Compound; Symmetry; Case; Functional; Volume [Å³/atom]; experiment
PbAlZn4Y4; P4/m, No. 83; -; HSE06; 22.8; -
W3Nb2Ta3; Immm, No. 71; -; HSE06; 17.0; -
HfZrCu2Ga2; P-6m2; P-6m2 order with 50% unlike pairs; r2SCAN; 16.2; -
BiGaS4; Cmmm, No. 65; -; WC; 23.5; -
CoMnV6; Cmmm, No. 65; biaxial ε∥ = +0.75%, (010) plane; r2SCAN+rVV10; 12.3; -
zinc-blende BeS; F-43m, No. 216; -; HSE06; 14.3; -
Ni2ZrSi2; I4/mmm, No. 139; biaxial ε∥ = -2%, (100) plane; HSE12; 13.1; unstrained Ni2ZrSi2 (I4/mmm): volume = 13.61 Å³/atom (diffraction)
NbWMo4; Cmmm; -; MS-B86bl; 15.9; -